At the r2SCAN meta-GGA level, NH4RbBr2 (I41/amd, tetragonal) shows a mean atomic volume of 20.3 Å³/atom.
In the lab, Ge2SeS (alloy, Pnma) shows a band gap of 1.38 eV (polarised absorption and photoreflectance). At the GW (G₀W₀@r²SCAN) level, Ge2SeS (P21/m, monoclinic) shows a calculated band-gap energy of 1.72 eV.